Simulation summary

compound	symmetry	case	functional	result	experimental value
MgAl2Se4	I-42m	(001) in-plane biaxial strain of +3%, no out-of-plane cell relaxation	r2SCAN+D3(BJ)	static k value 7.6	-
Ta2VAlN2	P4/nmm	-	DFT (PBEsol)	bulk modulus 228 GPa	-
ordered PtGe0.5Si0.5	Cm	-	DFT (PBEsol)	D_calc 12.24 g/cm³; ⟨d_NN⟩ 2.418 Å; lattice parameter a 6.768 Å; b-axis lattice constant 4.010 Å; unit-cell edge length c 5.382 Å; interaxial angle β in the conventional cell 114.2 degrees	-
ZrWS3Te	P3m1	-	vdW-DF2	enthalpy of formation -0.84 eV/atom	-
AuIn2	R-3m	-	DFT (PBEsol)	electronic DOS in a window of about ±0.2 eV centered on the Fermi energy 0.407 states/eV per atom; mean magnitude of the group velocity on the Fermi surface 11.96 10⁵ m/s	-
ZnAl2Se4	P-42m	-	HSE06 hybrid DFT	volume per atom 24.0 Å3/atom	ZnAl2Se4 (I-4): volume = 23.58 Å³/atom (diffraction)
CsKRb2Mg4Bi4	I4mm	-	PET-OMat-S (machine-learned potential)	bulk modulus 16 GPa	-
ordered Cd0.6Mg0.4Te	I-4m2	-	PET-OMAD-S (machine-learned potential)	enthalpy of formation -0.56 eV/atom	-